First-principles data

When trigonal GaCsSbH in No. 156 is calculated with TASK, the average electron effective mass is 0.09 m_0.
We ran DFT-HSE06 on trigonal SrBaLi2Sb2 in No. 164 and found that its calculated smallest direct gap is 1.562 eV.
When monoclinic Sn2Si3 in No. 8 (on the lattice of Ge2Si3) is calculated with vdW-DF-cx, the D(E) averaged from about 0.2 eV below to about 0.2 eV above E_F is 0.086 states/eV per atom.
We ran DFT-r2SCAN on monoclinic Sn2CdPbSe4 in No. 12 (+1.5% biaxial strain in the (010) plane) and found that its V/N is 27.5 Å³ per atom.
We ran DFT-PBEsol on trigonal FeNaO6Br in No. 149 (remark: without LO-TO splitting) and found that its ω_max(Γ) is 692 cm-1.
When triclinic In2P2S2Te5Se in No. 1 is calculated with DFT-r2SCAN, the orientationally averaged effective hole mass (harmonic average) is 0.654 m_0, the highest zone-center phonon frequency of the computed cell is 517.9 cm-1 and the ΔE_mix vs. P1 InPSSe3 and P1 InPSTe3 is 5.522 meV per atom.
We ran PET-OMat-S (machine-learned potential) on Cu4MnSe4 in I-42m and found that its formation enthalpy is -0.23 eV per atom.
When Mg2Zn3S5 in Imm2 is calculated with RS-DDH, the calculated smallest direct gap is 4.145 eV.
We ran DFT-r2SCAN on MoSiC2 in Pmn21 and found that its V/N is 11.6 Å³ per atom.
We ran SOGGA on monoclinic Hg3NBr3 in No. 6 and found that its K_0 is 30 GPa.
When rhombohedral GaIn3Mg2O8 in No. 166 (-2.4% biaxial strain in the (11-20) plane) is calculated with DFT-r2SCAN, the wavenumber of the lowest-lying optical phonon at the Brillouin zone centre (negative if imaginary) is 86.66 cm-1, the orientationally averaged electronic relative permittivity ε_r,∞ is 3.611 and the static refractive index n(0) averaged over directions is 1.900.
When trigonal AsSeI in No. 156 is calculated with PBEsol+D3+SOC, the average electron effective mass is 0.56 m_0.
When AuCuIn2Se4 in I-4 is calculated with BEEF-vdW, the formation enthalpy is -0.36 eV per atom.
We ran DFT-PBEsol on Ag2LiAsSe4 in I-4 and found that its formation enthalpy is -0.24 eV per atom.
When hexagonal SiGe in No. 187 is calculated with DFT (LDA), the ΔE relative to the ZB phase is 6.84 meV per atom.
When orthorhombic AlFe2B2 in No. 65 is calculated with DFT-HSE06, the V/N is 9.1 Å³ per atom. In the lab, it shows a volume of 9.28 Å³/atom (diffraction).
When Fe3Sn2Pb in P-6m2 is calculated with AM05 (remark: doubtful: it includes the strain energy of another functional's geometry), the formation enthalpy is 0.15 eV per atom.
When orthorhombic RuCo2Si2 in No. 69 is calculated with DFT-r2SCAN, the cell parameter a is 4.919 Å, the b is 4.921 Å, the c is 10.00 Å, the density is 7.548 g/cm³, the average nearest-neighbour interatomic distance is 2.301 Å and the average distance between Ru and its 16 nearest neighbours is 2.882 Å.
We ran HSE06+D3 on triclinic Se5S3 in No. 1 (at 8 GPa) and found that its cell parameter a is 4.991 Å, its b is 6.381 Å, its c is 6.414 Å, its density is 4.836 g/cm³, its average nearest-neighbour interatomic distance is 2.149 Å and its minimum first-shell distance around S is 2.114 Å.
When tetragonal AuRh2Ge in No. 123 is calculated with DFT-r2SCAN, the formation enthalpy is -0.08 eV per atom.
When trigonal HfY2P3 in No. 164 is calculated with PET-OMAD-S (machine-learned potential) (remark: without LO-TO splitting), the ω_max(Γ) is 341 cm-1.
We ran DFT-PBEsol on α-titanium (-2.4% uniaxial strain along [1-100], other dimensions held) and found that its average nearest-neighbour interatomic distance is 2.823 Å, its minimum first-shell distance around Ti is 2.823 Å and its longest Ti bond length in the first coordination shell is 2.901 Å.
When wurtzite-kesterite ZnAg2SiS4 (+1.5% biaxial strain in the (010) plane) is calculated with DFT-r2SCAN, the longest Ag bond length in the first coordination shell is 2.681 Å and the strain along the (010) plane normal is -1.714 %.
We ran WC on rhombohedral IrLiS2 in No. 166 and found that its formation enthalpy is -0.75 eV per atom.